## ordered Ru2Ge0.5Si0.5 (P4/mmm, no. 123)
HSE06 results
formation enthalpy: 0.06 eV/atom

## lanthanum tantalate (LaTaO4) (Cmc2_1, no. 36), biaxially strained by -1.5% in the (100) plane
SG4 results
cell volume per atom: 13.2 Å³/atom
expt.: unstrained LaTaO4 (Cmc21): volume 13.70 Å³/atom (diffraction)

## pyrochlore lutetium titanate (Fd-3m, no. 227), +1% biaxial (001) strain at constant perpendicular cell length
HSE06 results
calculated E_g^dir: 4.284 eV

## Mn2FeSn (F-43m, no. 216)
LDA results
remark: doubtful
cell volume per atom: 12.4 Å³/atom

## LiLa2FeO6 (R-3)
HSE06 results
remark: not the ground state
unit cell dimension a: 5.448 Å
unit-cell edge length c: 13.05 Å
ρ: 6.484 g/cm³
average distance from each atom to its closest neighbor: 1.974 Å

## GaB2NAs2 (P3m1, no. 156)
LDA results
formation enthalpy: -0.35 eV/atom

## BeSe (P4/nmm), +1% uniaxial strain along [100]
LDA results
lowest q = 0 optical phonon frequency ν_opt (minus sign if imaginary): 130.3 cm⁻¹

## L10 NiFe (P4/mmm, no. 123), under uniaxial strain of -1.5% in the [100] direction
PBEsol results
magnetic moment per atom: 1.57 Bohr magnetons per atom
expt.: unstrained Fe0.5Ni0.5 (alloy, Fm-3m): saturation moment per atom 1.69 μB (experimental value quoted from Swartzendruber et al.)